First-principles data

ZrNi6Al (P4/mmm) was studied in DFT-HSE06, where its N(E) within ~0.2 eV of EF equals 0.458 states/eV per atom.
Within DFT-PBEsol, orthorhombic Ag₄HfY (Cmmm, No. 65) is found to have an intrinsic resistivity at 300 K of 18.2 micro-ohm cm.
cubic carbon ditelluride (CTe₂) (Pa3̄, No. 205) was studied in r2SCAN+D3(BJ) (remark: without LO-TO splitting), where its highest optical phonon frequency at Γ equals 1116 cm^-1.
monoclinic NbAg₃S₂TeSe (Cm, No. 8) (under biaxial strain of +1% in the (001) plane) was studied in r2SCAN+D3(BJ)-ATM, where its calculated minimum direct band gap equals 1.915 eV.
tetragonal ZnAlRu₃Ta (I4/mmm, No. 139) was studied in DFT-r2SCAN, where its N(E) within ~0.4 eV of EF equals 0.605 states/eV per atom and its highest phonon frequency at q = 0 for the cell used in the calculation equals 322.1 cm^-1.
Within DFT-PBEsol, tetragonal Cu₂Hf₃ (I4/mmm, No. 139) (pressurized to 4 GPa) is found to have a lowest zone-center optical phonon frequency (negative if imaginary) of 88.77 cm^-1.
cubic GaCo₂Ti (Fm3̄m, No. 225) (under biaxial strain of +1.5% in the (001) plane) was studied in SevenNet-l3i5 (machine-learned potential) (remark: without LO-TO splitting), where its highest optical phonon frequency at Γ equals 197 cm^-1.
cubic ordered Al₀.₇₅Ga₀.₂₅Sb (P4̄3m, No. 215) was studied in DFT-r2SCAN, where its formation energy per atom equals -0.26 eV atom⁻¹.
Within DFT (LDA), β-molybdenum digermanide (I4/mmm, No. 139) is found to have a volume per atom of 14.5 Å³ per atom. In experiments on MoGe2 (Pnma), the volume is 15.65 Å³/atom (diffraction).
Within DFT-HSE06, NaHCl2 (Pnnm) is found to have a calculated band-gap energy of 7.01 eV.
Within DFT-PBEsol, trigonal InPbCsCl₆ (P312, No. 149) (under uniaxial strain of -0.8% in the [112̄0] direction) is found to have a volume per atom of 36.1 Å³ per atom.
tetragonal In₂Nb₅Ti (I4/mmm, No. 139) was studied in DFT-HSE06, where its N(E) within ~0.2 eV of EF equals 0.507 states/eV per atom, its polycrystalline shear modulus in the Voigt-Reuss-Hill approximation equals 64.40 GPa, its Young's modulus E in the Hill approximation equals 168.7 GPa, its elastic stiffness coefficient c11 equals 264.4 GPa, its elastic stiffness coefficient c12 equals 87.93 GPa and its elastic stiffness coefficient c13 equals 112.7 GPa.